According to DFT-r2SCAN, the (210) surface of VReSi4 [P21/m] has a work function of 4.57 eV.
According to DFT-r2SCAN, Cr23C6-type Fe23B6 has a net magnetization of 1.98 μ_B/atom.
At the r2SCAN+U level, HgMn6O13 [R-3, #148] shows a ρ_calc of 4.89 g/cm³ and an energy relative to the most stable decomposition products of 51 meV/atom.
According to r2SCAN+rVV10, RhPt2SnBi2 [P-3m1] has a compression modulus of 132 GPa.
According to DFT-r2SCAN, WRe2Ga3Si3 [Pmmn, #59] has a ρ_calc of 11.33 g/cm³, an energy relative to the most stable decomposition products of 51 meV/atom, an energy of cohesion of 5.30 eV atom⁻¹ and a DOS at the Fermi level of 0.25 per eV per atom.
According to DFT-r2SCAN, ZrTi2Ru3 [Cmmm] has a net magnetization of 0.00 μ_B/atom.
According to r2SCAN+rVV10, Al2CS [P-3m1, #164] has a net magnetization of 0.00 μ_B/atom.
At the DFT-r2SCAN level, a (10-14)-oriented Cs2Rb2NaSnWO3F9 surface [R3m, #160] shows a surface energy γ of 0.28 J m⁻².
At the r2SCANh level, W4Te11SeO48 [P-1, #2] shows a net magnetization of 0.00 μ_B/atom.
According to r2SCAN+U, KCa6O6(O2) [P4/nmm, #129] has a ρ_calc of 3.20 g/cm³, an energy relative to the most stable decomposition products of 60 meV/atom and a DOS at the Fermi level of 0.21 per eV per atom.
At the r2SCAN+rVV10 level, MnClF [Pmmn, #59] shows a net magnetization of 0.00 μ_B/atom.
At the DFT-r2SCAN level, the (100) surface of YPd2Sn [Fm-3m] (remark: perhaps lowered by a distortion) shows a surface energy γ of 1.22 J m⁻².
According to DFT-HSE06, Gd2ThSiO4N2 [Cmc21, #36] (remark: the magnetic order is undecided) has a net magnetization of 0.00 μ_B/atom.
According to r2SCANh, CaZnWO5 [C2/m, #12] has a volume per atom of 16.9 A^3/atom.
At the DFT-r2SCAN level, Tm2BeO4 [Pnma, #62] shows an E_f of -3.67 eV atom⁻¹.
At the r2SCAN+U level, rhombohedral perovskite LaCoO3 shows an E_f of -2.55 eV atom⁻¹. In experiments on it, the formation enthalpy is -1232 kJ/mol (powder, 298.15 K, acid solution calorimetry).
According to DD-RSH-CAM, C2F4 [P21/c, #14] has a calculated energy gap of 10.02 eV.
At the DFT-r2SCAN level, Gd4Cr4SiO20 [I41/amd, #141] shows an E_f of -2.70 eV atom⁻¹.
At the DFT-r2SCAN level, Ca3Ni3Au2 [R-3m, #166] shows a compression modulus of 73 GPa.
According to r2SCAN+rVV10, a (001)-oriented Bi3Cu4O4S4 surface [I4/mmm, #139] has a work function of 6.15 eV.
At the DFT-r2SCAN level, TlY2Sc6Se3S9 [P-3m1, #164] shows a net magnetization of 0.00 μ_B/atom.
At the DFT-r2SCAN level, Ti3B16O6N16 [P-3, #147] shows an E_f of -1.76 eV atom⁻¹.
According to DFT-r2SCAN, Li3LaGdNb19O32 [P1, #1] has a calculated energy gap of 0.38 eV.
According to DFT-r2SCAN, Li7ScHf2N6 [P-31m, #162] has a net magnetization of 0.00 μ_B/atom.
According to DFT-r2SCAN, a (11-2)-oriented LiCaMgSiN3 surface [C2/m, #12] has a valence band maximum below the vacuum level of 3.44 eV.
According to DFT-r2SCAN, HfCo4Si2 [P42/mnm, #136] has a net magnetization of 0.78 μ_B/atom.
At the DFT-r2SCAN level, Hf2ZrTiWC5 [P63mc, #186] shows a ρ_calc of 10.59 g/cm³, an energy of cohesion of 7.74 eV atom⁻¹ and a DOS at the Fermi level of 0.11 per eV per atom.
According to DFT-HSE06, Sc2WO6 [P212121, #19] has a calculated smallest direct band-gap energy E_g,dir of 4.66 eV and a calculated band gap including spin-orbit coupling of 4.51 eV.
At the r2SCANh level, Ag16Cd8SnGe8S31 [P1, #1] shows a calculated energy gap of 0.94 eV.
At the DFT-r2SCAN level, Pt3Ag [R-3m, #166] (remark: the magnetic order is undecided) shows a net magnetization of 0.09 μ_B/atom.
According to DFT-r2SCAN, a (113)-oriented Pd3Pb3Bi4 surface [P4/m, #83] has a surface energy γ of 0.49 J m⁻².
At the DFT-r2SCAN level, Cs4CaIn2As4 [Pccm, #49] shows an E_f of -0.73 eV atom⁻¹.